First-principles data

r²SCAN+U+rVV10 gives K2MnTiCl6 (Pmc21) an enthalpy of formation of -1.96 eV/atom. r²SCAN gives MgFeS2 (P4/mmm) a highest magnetic moment on any atom of 3.38 μB and a saturation magnetization of 0.00 T. r²SCAN with spin-orbit coupling predicts that LiAgCu2I4 (P-42m) has a r²SCAN spin-splitting energy ΔE at the VBM of 1 meV, a Rashba parameter at the VBM (r2SCAN) of 0.05 eV Å, a CBM spin splitting (r2SCAN) of 0.000 meV, a r2SCAN Rashba coefficient αR at the CBM of 0.06 eV Å and a proportion of conduction band edge spin polarization along one axis, r2SCAN meta-GGA of 50 %. r²SCAN+U gives CuMnF4 (Pc, no. 7) an enthalpy of formation of -2.40 eV/atom. r²SCAN predicts that Ca5Si2N6 (Cm) has an atomic volume of 14.1 A^3/atom. Measurements on Ca5Si2N6 (C2/m) find a volume of 14.34 Å³/atom (293 K, diffraction). GGA-PBE gives Ge3As4O12 (P-43m, no. 215) a magnetic moment of 0.00 μB per atom. r²SCAN predicts that monoclinic Cu2SiS3 (Cc) has a formation energy with respect to competing phases of 6 meV per atom. r²SCANh gives LiBaSeF (P4/nmm, no. 129) an atomic volume of 21.5 A^3/atom. r²SCAN gives Sc2RuHg3 (P4/mmm, no. 123) a magnetic moment of 0.00 μB per atom. r²SCAN+D4 gives Si2SbH7 (Pmn2_1, no. 31) a magnetic moment of 0.00 μB per atom. GGA-PBE predicts that MnB (Cmcm, no. 63) has a magnetic moment of 0.87 μB per atom. As measured, it has a saturation moment per atom of 0.77 μB (10 K, vibrating-sample magnetometry). r²SCAN+U gives breathing pyrochlore LiInCr4O8 a volume change upon lithium uptake relative to the lithium-free structure of 0.8 %, an average open-circuit voltage (OCV) for full lithium removal of 4.68 V, a mean binding energy of lithium in the compound of 4.68 eV/atom, an E_hull of the fully Li-depleted phase (that phase excluded from the hull) of 95 meV per atom and an energy above hull after full Li removal of 95 meV per atom. DD-r²SCANH with spin-orbit coupling gives KBiP2O7 (P2_1/c, no. 14) a theoretical bandgap energy of 6.73 eV. GGA-PBE predicts that RbBa2Br5 (I4/mcm, no. 140) has an atomic volume of 38.5 A^3/atom. r²SCAN+U gives LiZnGaF6 (P-31c, no. 163) a D_calc of 4.53 g/cm3. GGA-PBE gives half-Heusler LiMgSb an atomic volume of 24.7 A^3/atom. r²SCAN+rVV10 gives SrSe11O23 (Pc) a D_calc of 4.30 g/cm3, a formation energy with respect to competing phases of 29 meV per atom and an E_coh of 3.70 eV/atom. r²SCAN+rVV10 gives Cu3PdTe2I3 (P3m1, no. 156) an atomic volume of 26.6 A^3/atom. r²SCAN predicts that BaHg2As2 (P-3m1, no. 164) has a bulk modulus B of 48 GPa. r²SCAN+U predicts that Fe3O4 (Pmma) (remark: the magnetic order is undecided) has a highest magnetic moment on any atom of 3.91 μB, a saturation magnetization of 0.60 T and an energy change from FM to the most stable non-FM ordering of -158 meV per magnetic atom. Experiment gives Fe3O4 (Fd-3m) an ordered moment of 3.7 μB (powder, for Fe, 298 K, B (octahedral) site, room temperature uncertain). Experiment gives Fe3O4 (spinel, Fd-3m) a saturation magnetisation of 0.6 T (293 K). r²SCAN+U predicts that Cs3FeO4 (Pnma) has an enthalpy of formation of -1.51 eV/atom. HSE gives La3SbO4Cl4 (Pmm2, no. 25) an enthalpy of formation of -2.81 eV/atom. r²SCAN+U+rVV10 predicts that Cr2VO3(OH)3 (P2_12_12_1, no. 19) has an enthalpy of formation of -1.96 eV/atom. GGA-PBE predicts that μ-phase Ta7Ni6 has a theoretical bandgap energy of 0.00 eV. r²SCAN predicts that CrTi3N3 (P4/mmm, no. 123) has an atomic volume of 10.3 A^3/atom. HSE06+D3 gives NaBiS2 (I4_1/amd, no. 141) a theoretical bandgap energy of 1.14 eV. Experimentally, NaBiS2 (alloy, Fm-3m) has a band gap of 1.4 eV (nanostructure, optical absorption). HSE predicts that RbKMg2H6 (P4/mmm, no. 123) has a magnetic moment of 0.00 μB per atom. GGA-PBE gives Eu2Ir3PtSi4 (P-4m2, no. 115) an atomic volume of 17.3 A^3/atom. a learned potential, on a structure that the potential relaxed and DFT didn't predicts that ZrBrCl (P2_1/m, no. 11) has an equilibrium volume V0 from ML force field relaxation only (no DFT relaxation) of 23.44 A^3/atom, a MLIP formation energy (MLIP-relaxed structure, no DFT relaxation) of -1.672 eV/atom and an energy relative to competing phases from a machine-learning potential, on a geometry optimized with the potential but not with DFT of 42 meV per atom. rev-vdW-DF2 gives BaBi2Te4 (R-3m, no. 166) an atomic volume of 37.2 A^3/atom. HSE gives K2Au2P2Se6 (C2/m, no. 12) a theoretical bandgap energy of 1.70 eV. In the lab, it shows a band gap of 1.93 eV (powder, 295 K, diffuse reflectance absorption edge). GGA-PBE gives LiTaN2 (R-3m, no. 166) a theoretical bandgap energy of 1.19 eV.